First-principles data

| crystal | symmetry | system | functional | remark | result | measured |
|---|---|---|---|---|---|---|
| NbAs | I4₁md | - | r2SCAN meta-GGA | - | volume per atom 17.6 Å3/atom | volume 17.39 Å³/atom (diffraction) |
| V₁₃O₃₁ | P-6 | - | r²SCAN+D4 | the magnetic order is undecided | largest site-resolved magnetic moment 0.60 Bohr magnetons; μ_0M_s 0.06 T; unsigned degree of spin polarisation at E_F 100 % | - |
| Ti₇WRu₆ | R-3 | (4-3-11) facet | r2SCAN meta-GGA | - | specific surface energy 3.04 J/m² | - |
| ZnIn₂SnSb₄ | I-42m | - | r²SCAN+rVV10 | - | total magnetic moment per atom 0.00 Bohr magnetons per atom | - |
| CdGeN2 | Pna21 | (100) surface, slab: large | the study of adsorption in HSE06 (starting from r²SCAN's structures) | - | E_ads of CO (HSE06) -1.28 eV | - |
| InBH₄ | P4₂/nmc | - | DD-r²SCANH with spin-orbit coupling | - | DD-r2SCANH minimum direct gap minus fundamental gap 0.04 eV | - |
| AgAlSnSe₄ | I-4 | - | r2SCAN meta-GGA | - | total magnetic moment per atom 0.00 Bohr magnetons per atom | - |
| Ba₂PCl | R-3m | - | HSE06 hybrid DFT | - | calculated electronic band gap 1.83 eV | - |
| CuFeS₂ | P-4m2 | - | r2SCAN meta-GGA | - | calculated electronic band gap 0.41 eV | CuFeS2 (I-42d): band gap 0.53 eV |
| MgPdUO6 | P312 | - | r2SCAN meta-GGA | - | B_0 124 GPa | - |
| Ga₂Al₂O₅ | C2/c | - | HSE06 hybrid DFT | - | calculated minimum direct band gap 4.72 eV; calculated band-gap energy (incl. SOC) 4.65 eV; density ρ 3.68 g cm⁻³; ΔE vs. competing phases 48 meV per atom | - |
| ThCr2Si2-type GdIr₂Si₂ | - | - | r2SCAN meta-GGA | - | density ρ 11.99 g cm⁻³; ΔE vs. competing phases -116 meV per atom; energy of cohesion 6.67 eV per atom; electronic density of states at the Fermi level N(E_F) 0.25 per eV per atom | - |
| perovskite CsCdF₃ | - | - | G0W0 with the Bethe-Salpeter equation (from r²SCAN) | - | energy of the lowest-lying direct excitonic state at the G₀W₀+BSE level 7.64 eV; calculated electron–hole binding energy counted in the optical gap E_opt 0.85 eV | - |
| BeWN₂ | P6₃mc | (0001) facet | r2SCAN meta-GGA | may be polar | specific surface energy 2.68 J/m² | - |
| Cs₄Li₄CrMo₃O₁₆ | P-43m | - | r²SCAN+rVV10 | - | volume per atom 20.4 Å3/atom | - |
| Ir2Mo3O12 | Ia-3d | - | r²SCAN+U | - | B_0 68 GPa | - |
| Th3CO4 | R-3m | - | r2SCAN meta-GGA | - | E_form -3.22 eV per atom | - |
| Mg15Be3Al2 | P-6m2 | - | r2SCAN meta-GGA | - | E_form 0.16 eV per atom | - |
| Mg₆PdHf₅Br₃₆ | P321 | - | HSEsol | - | calculated electronic band gap 2.47 eV | - |
| Cu34Ga11Al6 | R3m | - | DFT (PBEsol) | - | B_0 142 GPa | - |
| Zr₂₅Pd₃Ge₁₂ | I4/mcm | - | r2SCAN meta-GGA | - | B_0 125 GPa | - |
| CoAlO₃ | R3c | (11-20) facet, without spin polarization | r2SCAN meta-GGA | - | VBM depth below vacuum 6.19 eV | - |
| NbTeCl | C2/m | (40-1) facet | r²SCAN+D4 | - | specific surface energy 0.27 J/m² | - |
| Sr₈CrSn₇O₂₄ | P-1 | - | r²SCANh | - | E_form -2.49 eV per atom | - |